Calculated properties

tetragonal NiRhAl2 in P4/mmm by SevenNet-0 (machine-learned potential) -> min. optical phonon freq. at Γ (imag. as negative) 116.6 cm-1
In3NPAs in P3m1 by DFT-PBE -> average volume per atom 24 Å³/atom
cubic Cs2SiF6 in Fm-3m by r2SCAN+D3(BJ) -> theoretical minimum direct band gap 8.203 eV
orthorhombic Cu2NiSn in Pmmn, +3% biaxial strain in the (001) plane by PET-MAD-S 1.6 (machine-learned potential) -> average volume per atom 14 Å³/atom; vs measured: unstrained Cu2NiSn (Fm-3m): volume = 13.26 Å³/atom (diffraction)
Pb3Ti2SnO9 in Pm, -2% biaxial strain in the (001) plane by DFT-PBEsol (remark: doubtful) -> me* 2.41 m0
Sn2GeC in P-4m2 by DFT-PBEsol -> elastic modulus C13 57.05 GPa, elastic modulus C33 122.1 GPa, elastic modulus C44 51.38 GPa, Voigt-Reuss-Hill Poisson ratio ν_VRH 0.287, Vickers hardness predicted by an empirical model 5.909 GPa, longitudinal wave velocity of the polycrystalline aggregate 4.601 km s⁻¹
monoclinic MgZnW2O8 in P2 by DFT-PBE -> a 4.734 Å, lattice parameter b 5.775 Å, lattice parameter c 4.968 Å, crystallographic density Dx 7.156 g/cc, avg. NN distance rNN 1.885 Å, angle between the a and c axes of the conventional cell 90.64 °
Sr2LaRuO6 in R-3 by PBE0@PBE -> total magnetic moment per atom 0.3 Bohr magnetons per atom